Simulation summary

BaLa2O4 (Pnma), (010) surface by r2SCAN → adsorption energy of F from the exchange-correlation functional chosen for this run -0.445 eV
Al2Cu2Te3S (C2, No. 5) by an optimally tuned hybrid (PBE-based) → optimally tuned short-range exact-exchange fraction 32.8 %, Wannier spread Ω of the orbital used for tuning 3.11 Å²
GaPtLi2 (110) surface (F-43m, No. 216) by r2SCAN → E_surf 1.00 J/m^2
orthorhombic ScLaO3 (100) surface (Pnma, No. 62), against: SiC by r2SCAN → VBM depth below vacuum (semi-local functional) 6.19 eV, depth of the conduction band minimum below the vacuum level in semilocal DFT 1.69 eV
anti-Th3P4-type Y4Sb3 by r2SCAN → crystallographic density D_x 6.10 g/cm^3, formation energy with respect to competing phases 37 meV per atom, cohesion energy 4.63 eV atom⁻¹, total density of states (TDOS) at E_F 0.57 per eV per atom
MoEuO4 (I4_1/a, No. 88) by r2SCAN → incompressibility 81 GPa
Mo8RuMn7Sr16O48 (P-1, No. 2) by r²SCAN+U → incompressibility 142 GPa
AlCd2CuTe4 (I-42m, No. 121), missing Te atom (VTe) by the study of a defect (r²SCAN+rVV10, against HSE06's band edges) → defect formation enthalpy at mid-gap E_F under the growth conditions most favourable to the defect 2.49 eV
PtLi2F6 (P4_2/mnm, No. 136) by HSE06 → calculated smallest direct gap 4.86 eV, calculated E_gap with SO coupling 4.67 eV
In23Sc8Sr (P4/mmm, No. 123) by r2SCAN → volume 23.2 Å³/atom
Pb3La7O2 (Cmmm, No. 65) by r2SCAN → volume 27.4 Å³/atom
NbTiRbO5 (Pnma, No. 62) by r2SCAN → incompressibility 76 GPa
Sr2CaTi3O9 (P4/mmm), (100) surface by r2SCAN → E_surf 1.21 J/m^2
Ga2SiS (I-42d, No. 122) by r²SCAN+rVV10 → crystallographic density D_x 3.89 g/cm^3, formation energy with respect to competing phases 56 meV per atom, cohesion energy 3.82 eV atom⁻¹
Ba16Hf3Ti12SnO48 (I4mm) by HSE06 → E_f -3.20 eV atom⁻¹
Zr12BeCa7O32 (Cm, No. 8) by r2SCAN → total magnetic moment per atom 0.00 μB/atom
CuNb2Si2 (P4/mbm, No. 127) by r2SCAN → crystallographic density D_x 6.89 g/cm^3, formation energy with respect to competing phases 176 meV per atom, cohesion energy 5.62 eV atom⁻¹, total density of states (TDOS) at E_F 0.73 per eV per atom
Ga2FeF9 (P-3c1, No. 165) by r²SCAN+rVV10 → total magnetic moment per atom 0.00 μB/atom
L10 PtNi (101) surface (P4/mmm, No. 123) by r2SCAN (remark: on (101), with the saddle 0.48 eV below the gas) → H2S dissociation barrier starting from the gas-phase molecule at the r2SCAN level 0.00 eV
Ag2CdSiSe2S2 (C2), (100) surface by r²SCAN+rVV10 → E_surf 0.41 J/m^2
AlFe3Si2 (P4/mmm, No. 123), Na in an interstitial position (Na_i) by r2SCAN (remark: with one Fe atom pushed out of its site, with the framework broken) → binding energy (BE) of one additional Na atom -6.54 eV
FeGdSi (P4/nmm, No. 129) by r2SCAN → crystallographic density D_x 7.23 g/cm^3, formation energy with respect to competing phases 44 meV per atom, cohesion energy 4.97 eV atom⁻¹, total density of states (TDOS) at E_F 0.49 per eV per atom
monazite LaPO4 by r²SCAN+rVV10 → total magnetic moment per atom 0.00 μB/atom
Co3Cu3Te2O12 (I2_13, No. 199) by r²SCAN+U → modulus of rigidity (G) 59 GPa, Young's modulus E 158 GPa
La4Sb3 (I-43d) by PBEsol → E_f -1.15 eV atom⁻¹ [observed: formation enthalpy = -832.1 kJ/mol (300 K, direct-reaction isoperibol calorimetry)]
Hf3Si2 (P4/mbm), dilute V solute by r2SCAN → solution energy of V -0.15 eV, V dissolution enthalpy under solute-saturated conditions 0.49 eV, ΔV_rel(V) -6.8 Å^3, V–vacancy binding energy 0.22 eV
YMoO3 (Pnma) by r²SCAN+U → calculated smallest direct gap 3.16 eV, calculated E_gap with SO coupling 3.16 eV
Al8Pt6Mg (R-3, No. 148) by r2SCAN → average vacancy-set energy 1.76 eV
PtPd3Se4 (P4_2/m, No. 84) by RPBE → energy of adsorption of H minus that of OOH using the Hammer–Hansen–Nørskov revised PBE (RPBE) functional -4.03 eV
ZrHf2N4 (023) surface (Cmcm, No. 63) by r2SCAN → E_surf 1.73 J/m^2
Zr2Fe2Ca3SiO12 (I4_1/acd, No. 142) by r²SCAN+U → modulus of rigidity (G) 65 GPa, Young's modulus E 166 GPa
AlNaTe2 (I4/mcm, No. 140) by HSE06 → total magnetic moment per atom 0.00 μB/atom